Computed values

Calculations on LaMg₂NiAl (P4/mmm, tetragonal) with r2SCAN yield a calculated band gap of 0.00 eV.
With HSE06, we obtain for C9H14ClNO6 (C2/c) a calculated band gap of 4.40 eV.
With r2SCAN+rVV10, we obtain for Rb₃Pr₂SmSe₆ (C2/m, monoclinic) (remark: 4f levels left out) a calculated band gap of 2.17 eV.
With r2SCAN, we obtain for Sc3Am(BO3)4 (C2) a calculated band gap of 0.88 eV.
With r2SCAN, we obtain for Na₂MnV₂S₆ (C2/m, monoclinic) a calculated band gap of 0.00 eV.
With HSE06, we obtain for LiThBr₅ (C2/c, monoclinic) a calculated band gap of 4.93 eV.
With HSE06, we obtain for TlCu₂PdBr₈ (P2/m, monoclinic) a calculated band gap of 0.00 eV.
With HSE06, we obtain for C₇H₁₀AgN₃O₃ (P1̄, triclinic) a calculated band gap of 3.72 eV.
With GW (G₀W₀@r2SCAN), we obtain for Rb₂SiS₃ (C2/m, monoclinic) a calculated band gap of 5.14 eV.
Calculations on HfAu (P4/nmm) with r2SCAN yield a calculated band gap of 0.00 eV.
With HSE06, we obtain for La₂RhIrAs₂O₂ (P4̄m2, tetragonal) a calculated band gap of 0.00 eV.
Calculations on ScSbSe3 (P21/m) with HSE06 yield a calculated band gap of 1.13 eV.
Calculations on Ba₆Bi₂SbP (P2₁/c, monoclinic) with HSE06 yield a calculated band gap of 1.14 eV.
Calculations on CaMnCuAs₂ (I4̄m2, tetragonal) with HSE06 yield a calculated band gap of 0.00 eV.
Calculations on CsPO₂Cl₂ (Pnma, orthorhombic) with HSE06 yield a calculated band gap of 6.33 eV.
Calculations on Ag2InGaSe4 (I-4) with HSE06 yield a calculated band gap of 1.18 eV. When AgGa0.5In0.5Se2 (alloy, I-42d) is measured, the band gap is 1.4 eV (optical transmission edge).
With HSE06, we obtain for KTlAl₂Cl₈ (R3̄, rhombohedral) a calculated band gap of 6.56 eV.
Calculations on K₂C₂ (I4₁/acd, tetragonal) with HSE06 yield a calculated band gap of 4.52 eV.
Calculations on Sr₂H₃Br (P3̄m1, trigonal) with HSE06 yield a calculated band gap of 3.03 eV.
Calculations on GaSbO₃ (R3̄, rhombohedral) with HSE06 yield a calculated band gap of 4.01 eV.
Calculations on LaNi2Si (Cmcm) with r2SCAN yield a calculated band gap of 0.00 eV.
With HSE06, we obtain for SrZnPoO (P6₃mc, hexagonal) a calculated band gap of 1.63 eV.
Calculations on LaCu₂SiP (I4mm, tetragonal) with r2SCAN yield a calculated band gap of 0.00 eV.
With HSE06, we obtain for Y2Zr8O19 (P-4m2) a calculated band gap of 3.68 eV. Experimentally, Zr0.8Y0.2O1.9 (alloy, Fm-3m) has an optical gap of 6.0 eV (direct allowed transition fit; aerosol-assisted CVD film, Tauc plot).
With r2SCAN+rVV10, we obtain for Cs₂RbBi₂Cl₉ (P321, trigonal) a calculated band gap of 3.47 eV.
Calculations on Ta₄AlGe (P4/mcc, tetragonal) with r2SCAN yield a calculated band gap of 0.00 eV.
With HSE06, we obtain for Mg₆CoO₈ (Fm3̄m, cubic) a calculated band gap of 3.42 eV.
Calculations on Ca₂(OH)₂BrCl (P3m1, trigonal) with HSE06 yield a calculated band gap of 5.80 eV.
With HSE06, we obtain for AcPdIrO₆ (P3̄1c, trigonal) a calculated band gap of 1.58 eV.
Calculations on Ca5V3O12F (P63/m) with HSE06 yield a calculated band gap of 5.55 eV.
Calculations on PtIn10S10 (Pbam) with HSE06 yield a calculated band gap of 0.35 eV.
Calculations on K₄NaF₆ (R3̄c, rhombohedral) with HSE06 yield a calculated band gap of 0.00 eV.